Simulation summary

## LiCaP [#189]
GW (G₀W₀@PBE) results
calculated minimum direct band gap: 2.548 eV

## HgAlO2 [#166]
r2SCAN+D3(BJ) results
density of states N(E) averaged over approximately EF ± 0.2 eV: 0.348 states/eV per atom
mean Fermi speed: 3.770 10⁵ m/s

## B1 CsCl
DFT-PBEsol results
remark: without LO-TO splitting
highest Γ-point phonon frequency: 99 cm^-1
lab value: CsCl (Pm-3m): highest zone-centre phonon 101 cm⁻¹ (film, far-infrared transmission)

## W2Al [#136], +0.5% biaxial strain in the (110) plane
PET-OMat-S (machine-learned potential) results
volume per atom: 15.6 Å³ per atom

## bcc Fe
DFT-PBE results
density of states N(E) averaged over approximately EF ± 0.2 eV: 0.938 states/eV per atom
mean Fermi speed: 4.143 10⁵ m/s
spin polarisation of the electronic states near the Fermi level: 46.67 %
largest single-site spin moment (m_max): 2.176 μB
lab value: ordered moment 2.18 μB (for Fe, net of 3d and 4s parts, neutron diffraction)

## Y2GaVO7 [#8]
DFT-PBEsol results
volume per atom: 14.3 Å³ per atom

## wurtzite CuCl [#186]
DFT-PBEsol results
total energy with respect to the NaCl-type structure: -145.9 meV atom⁻¹

## TiNb4C2N3 [#166], at 2.5 GPa
DFT-PBEsol results
volume per atom: 10.5 Å³ per atom

## Au3NiSn4 [#164]
DFT-PBE results
remark: doubtful: it includes the strain energy of another functional's geometry
formation energy from the elements: -0.19 eV/atom

## MgSnO3 [#155], +1.2% uniaxial strain along [11-20]
HSE06@PBE results
calculated band gap Eg: 3.88 eV
lab value: MgSnO3 (phase not stated): optical gap 3.38 eV (film, direct allowed, spray-deposited from 1:1 Mg:Sn solution, annealed at 500 C, Tauc plot)

## PbBr2 [#64]
PBE0@PBE results
remark: doubtful: a label or description may not fit the structure that was computed
calculated band gap Eg: 4.02 eV
lab value: PbBr2 (Pnma): band gap 4.1 eV (8 K, two-photon excitation spectroscopy)

## GeSi3 [P-4m2], +3% biaxial strain in the (100) plane
DFT-PBEsol results
lowest Γ-point phonon frequency excluding acoustic modes (imaginary reported as negative): 123.1 cm^-1

## TiTaGe2Si2 [#22], -1.5% uniaxial strain along [100]
DFT (r2SCAN) results
calculated band gap Eg: 0.00 eV

## Mg2Pb4S5Se [P3m1]
revPBE results
remark: doubtful: it includes the strain energy of another functional's geometry
formation energy from the elements: -0.68 eV/atom

## Na4CrF7 [F-43m]
DFT (r2SCAN) results
magnetic moment per atom: 0.25 μ_B/atom

## CrTiCN [#123], -2% uniaxial strain along [100]
DFT (r2SCAN) results
remark: not the ground state
calculated band gap Eg: 0.00 eV

## Cd5HgS5Se [#157]
DFT-PBEsol results
formation energy from the elements: -0.56 eV/atom

## Pd4Au3Ag2In3 [#164]
DFT-PBEsol results
formation energy from the elements: -0.31 eV/atom

## NaNbO3 [#160]
DFT-PBEsol results
crystallographic density Dx: 4.404 g cm⁻³
mean distance to the closest neighbouring atom: 2.020 Å
cell length a: 5.576 Å
c: 6.883 Å
shortest Nb nearest-neighbor distance: 1.889 Å
lab value: NaNbO3 (lueshite, Pbcm): density 4.44 g/cm³

## ScTaC2 [#227]
PET-OMAD-S (machine-learned potential) results
bulk modulus: 225 GPa

## Sc2AlN3 [#71], +3% biaxial strain in the (001) plane, other dimensions held
DFT (r2SCAN) results
remark: without LO-TO splitting
highest Γ-point phonon frequency: 600 cm^-1

## Ba2ZrPbO6 [#123], at 2.5 GPa
DFT (LDA) results
volume per atom: 14.6 Å³ per atom

## La2ScAlO6 [#123]
DFT-PBEsol results
bulk modulus: 186 GPa

## CuO [#131]
DFT-PBE results
remark: without LO-TO splitting
highest Γ-point phonon frequency: 517 cm^-1
lab value: CuO (monoclinic tenorite, C2/c): highest zone-centre phonon 633.5 cm⁻¹ (powder, in situ Raman)

## GdNi7Au2Ag2 [#166]
PBE+U results
cell length a: 5.039 Å
c: 24.17 Å

## fluorite-type CoSi2 [#225], -2.25% biaxial strain in the (110) plane
GFN1-xTB (tight binding) results
elastic strain energy: 11.06 meV atom⁻¹
mean in-plane stress σ∥ (positive = tensile): -6.355 GPa

## PrFe2GaP [#107]
DFT (LDA) results
remark: doubtful
formation energy from the elements: -0.77 eV/atom

## Ni4Al3In [#229]
DFT-PBEsol results
volume per atom: 12.6 Å³ per atom

## BiNbTe5 [#6]
DFT-PBE results
formation energy from the elements: 0.04 eV/atom

## VFeP2S6 [#5], at 3 GPa
hybrid DFT (HSE06) results
largest single-site spin moment (m_max): 3.416 μB

## MgZn2O3 [#5]
DFT-PBE results
volume per atom: 12.4 Å³ per atom

## Au [Fm-3m]
DFT-PBEsol results
bulk modulus: 174 GPa
lab value: bulk modulus 172 GPa